First-principles data

AuScCl₄ (C2/m) (at a pressure of 1.5 GPa) was studied in PET-MAD-S 1.6+D3(BJ) (machine-learned potential), where its min. optical phonon freq. at Γ (imag. as negative) equals -91.27 1/cm.
SnSc₂Te₄ (I-4m2) (at a pressure of 4 GPa) was studied in PET-MAD-S 1.6 (machine-learned potential), where its cell volume per atom equals 28.9 Å^3/atom.
Within DFT-LDA, defect chalcopyrite CdGa₂Se₄ (I-4) is found to have an average electron effective mass of 0.13 m0. In experiments on it, the electron mass is 0.14 m_e (single crystal, 13 K, analysis of measured exciton spectra).
Within r²SCAN+D3(BJ), AlB₃P₄ (Imm2) is found to have a cell volume per atom of 18.2 Å^3/atom.
Within Buckingham (force field), TiO₂-II (Pbcn) (-0.5% uniaxial strain parallel to [001]) (remark: without LO-TO splitting) is found to have a highest optical phonon frequency at Γ of 845 1/cm. Experimentally, unstrained TiO2 (P42/mnm) has a highest zone-centre phonon of 828 cm⁻¹ (300 K, polarised Raman).
Mg₂TiSiO₆ (R3) (+2.4% uniaxial strain parallel to [11-20]) was studied in rigid-ion Morse (force field), where its strain energy equals 4.512 meV atom⁻¹ and its longitudinal stress in uniaxial tension (+) or compression (−) equals 6.217 GPa.
ordered In₀.₅Ga₀.₅AlO₃ (R3) (under biaxial strain of -3.6% in the (10-10) plane, other dimensions fixed) was studied in DFT-LDA, where its calculated minimum direct energy gap equals 3.954 eV.
Ir₂Ni (P-3m1) was studied in DFT (PBEsol), where its density of states within about 0.2 eV of the Fermi energy equals 1.303 states/eV per atom and its average Fermi velocity equals 3.915 10⁵ m/s.